At the r2SCAN+rVV10 level, HgGa₂SiAs₄ (I-42m) (temperature: 300, grain: 50) shows a lattice thermal conductivity in its best direction at 300 K by the Boltzmann equation in r2SCAN of 7.56 W/(m K), a mean lattice thermal conductivity with one isotope of each element at 300 K by the Boltzmann equation in r2SCAN of 7.26 W/(m K), a share of the heat-carrying phonons' scattering that is by four-phonon collisions at 300 K by the Boltzmann equation in r2SCAN of 17.2 %, a free path beyond which half of the heat is carried at 300 K by the Boltzmann equation in r2SCAN of 63.3 nm, a lattice thermal conductivity along a at 300 K by the Boltzmann equation in r2SCAN of 7.56 W/(m K) and a lattice thermal conductivity along b at 300 K by the Boltzmann equation in r2SCAN of 7.56 W/(m K).
At the r2SCAN with the gap of HSE06, with independent particles level, indium monochloride (Fm-3m) shows a film's extinction coefficient k at 193 nm of 1.81 and a film's refractive index n at 193 nm of 1.27.
At the r²SCAN level, the (110) surface plane of thallium(I) orthovanadate (I-43m) shows a surface energy of 0.06 J/m2.
According to r2SCAN+rVV10, ordered In₀.₈Al₀.₂N (Cmc2₁) has a volume of 14.2 Å³/atom.
According to r2SCAN+rVV10, BaCdSiS₄ (Ama2) has a formation energy of -1.36 eV/atom.
At the r²SCAN level, GaAlSe3 (Cc) shows an electronic permittivity by r2SCAN of 6.18.
At the GGA-PBEsol level, MnP-type nickel monogermanide shows a phonon-limited resistivity at 300 K of 10.2 μΩ cm. In experiments on NiGe (Pnma), the resistivity is 14.6 μΩ cm (film, 73 nm, 295 K).
At the r²SCAN level, the (001) surface plane of HfTaO₃N (Amm2) shows a surface energy of 1.30 J/m2.